{"compound": "tetragonal SrPbO3", "space_group": "I4/mcm", "system": "constrained to the SrRuO3 lattice", "method": "HSE12s", "computed lowest direct bandgap [eV]": 2.391, "lab value": "unstrained SrPbO3 (Pnma): band gap = 1.76 eV (optical)"}